Simulation summary

PBEsol run on ScPd2AgGa2 [P-3m1], neutral Pd-on-Ag antisite, 36-atom host supercell finished: density of states within about 0.4 eV of the Fermi energy = 0.446 states/eV per atom
r2SCAN run on Zr2TiPdNi3P4 [Pm] finished: density of states within about 0.4 eV of the Fermi energy = 0.356 states/eV per atom, mixing energy relative to Zr3PdNi3P4 and Ti3PdNi3P4 in the Pm structure = 13.74 meV/atom
r2SCAN run on ZrCd3 [Pm-3m], (111) surface, 12.5-Å-thick slab finished: work function Φ = 3.68 eV
HSE06 run on InGaAl3Sb5 [P1], substitutional Hg on the Al site (site 3 of 3), site fraction 1/9 (remark: doubtful: it includes the strain energy of another functional's geometry) finished: ΔE_sub = 1.27 eV
r2SCAN+D3(BJ) run on Zr2TiVTe8 [C2/m] finished: total magnetic moment per atom = 0.12 μ_B/atom
PBEsol run on Cs2PbSbH [P21/m], (010) surface, 13.9-Å-thick slab finished: electron affinity = 2.71 eV
r2SCAN+SOC run on MoIr2 [I41/amd], (001) surface, 11.5-Å-thick slab finished: work function Φ = 5.02 eV
PBEsol run on Li2UN2 [P-3m1] finished: cell parameter a = 3.449 Å, c-axis lattice parameter = 5.480 Å
r2SCAN run on SrHfIr2Al [I-4m2], (100) surface, 12.7-Å-thick slab finished: density of states within about 0.2 eV of the Fermi energy = 0.519 states/eV per atom
DSH run on PdSe2O5 [C2/c], substitutional Ag on the Pd site, site fraction 1/4 finished: calculated highest occupied to lowest unoccupied eigenvalue gap = 3.391 eV, net spin magnetic moment per cell = 1 μ_B, largest single-site spin moment (m_max) = 0.573 μ_B
MACE-MPA-0+D3(BJ) (machine-learned potential) run on BaSb2B2O7 [R32] finished: volume per atom = 13.9 Å^3/atom
PBE0 run on PbSbO2I [Cmcm] finished: calculated band gap Eg = 3.20 eV; vs expt.: PbSbO2I (alloy, I4/mmm): band gap 2.48 eV (UV/Vis diffuse reflectance)
r2SCAN+D3(BJ) run on NiAs-type AlP, substitutional S on the P site, site fraction 1/24 finished: ΔE_sub = -1.41 eV
r2SCAN+D3(BJ)-ATM run on BaI2O6 [C2/c], (010) surface, 7.9 Å film finished: valence band maximum below the vacuum level = 6.97 eV
MS0 run on Hf6PtIn2 [P-62m], neutral vacant Hf site (13-fold site), 27-atom cell, chemical potentials of the pure elements (remark: doubtful: it includes the strain energy of another functional's geometry) finished: energy of formation = 2.31 eV
PBEsol run on CsO3 [P21/c] finished: E_f = -0.65 eV/atom
HSE06 run on Ti2NbCo3 [Imma], (001) surface, 11.7-Å-thick slab finished: density of states within about 0.2 eV of the Fermi energy = 0.379 states/eV per atom
HSE06@PBE run on beta-cristobalite SiO2 [I-42d], neutral vacant O site, 24-atom host supercell finished: calculated max. energy gap near EF = 6.877 eV, calculated highest occupied to lowest unoccupied eigenvalue gap = 6.877 eV; vs expt.: SiO2 (P3221): optical gap 8.5 eV (the onset of absorption, not the exciton's peak, at 80 K, by optical absorption, on a single crystal)
optB86b-vdW run on MoPt9In2 [P4/mmm], substitutional Zn on the Pt site (site 3 of 4), site fraction 1/18 (remark: doubtful: it includes the strain energy of another functional's geometry) finished: ΔE_sub = 0.04 eV
GFN1-xTB (tight binding) run on In3Ga3AsP5 [Pm] finished: volume per atom = 25.5 Å^3/atom
TM run on Ta4ZnGaC2 [P-6m2], Ge substituting for Ga, 1 in 4 (remark: doubtful: it includes the strain energy of another functional's geometry) finished: ΔE_sub = 0.13 eV
HSE06 run on Au6AgIn3 [P21/m], (001) surface, 10.1-Å-thick slab (remark: doubtful: it includes the strain energy of another functional's geometry) finished: γ_surf = 0.62 J/m²
BEEF-vdW run on Y3CuZn2 [P4/mmm] finished: density of states within about 0.2 eV of the Fermi energy = 1.020 states/eV per atom
LDA run on Cs5AuAsP [R3m] (remark: doubtful: it includes the strain energy of another functional's geometry) finished: mixing energy relative to Cs5AuAs2 and Cs5AuP2 in the R-3m structure = -0.710 meV/atom
r2SCAN+rVV10 run on RbMgIrCl6 [P312], neutral H interstitial, 27-atom host supercell (remark: doubtful: the result may have an error that comes from the set-up or the analysis) finished: largest single-site spin moment (m_max) = 0.319 μ_B
r2SCAN+SOC run on Ru3PtGeSi3 [P4mm] finished: calculated band gap Eg = 0.00 eV
r2SCAN run on MgCu2SnSe4 [I-42m], neutral Se vacancy, 32-atom cell, from the pure elements finished: energy of formation = 1.80 eV
PBEsol run on ordered Mg0.25Cd0.75Te [Amm2], substitutional As on the Te site (next to 2 Cd and 2 Mg), site fraction 1/16 finished: ΔE_sub = 1.67 eV
HSE06+D3(BJ) run on hexagonal Sb2Te [P-3m1], I substituting for Te (6-fold site), 1 in 12 finished: density of states within about 0.4 eV of the Fermi energy = 0.284 states/eV per atom
OFR2 run on Ti4Ir3 [P-1] finished: density of states within about 0.4 eV of the Fermi energy = 0.824 states/eV per atom
rVV10 run on Sb4Se3Te3 [Cm], As substituting for Te (site 2 of 3), 1 in 9 finished: cell parameter a = 7.356 Å, b lattice parameter = 4.227 Å, c-axis lattice parameter = 19.80 Å, average nearest-neighbor distance at the 3-coordinate dopant site = 2.788 Å, volumetric strain based on volume per atom = -1.474 %
SOGGA run on CaPtAl, (100) slab, approximately 7 Å thick, with Ga on the outermost Al sites finished: density of states within about 0.2 eV of the Fermi energy = 0.439 states/eV per atom